Crystal & Symmetry & System & Functional & Cell volume per atom [Å^3/atom] & experiment \\
\hline
alpha-CF4 & C2/c & at 0.5 GPa & PET-OMat-S+D3(BJ) (machine-learned potential) & 12.9 & CF4 (C2/c) at ambient pressure: volume = 13.32 Å³/atom (diffraction) \\
ordered Sn0.25Si0.75 & Pmmn & - & GFN1-xTB (tight binding) & 24.2 & - \\
kesterite copper zinc tin selenide & I-4 & biaxial ε_∥ = +2.25%, (110) plane & PET-OMat-S+D3(BJ) (machine-learned potential) & 23.5 & unstrained Cu2ZnSnSe4 (I-42m): volume = 22.93 Å³/atom (diffraction) \\
MgZrSe2 & P63/mmc & - & DFT-HSE06 & 20.0 & - \\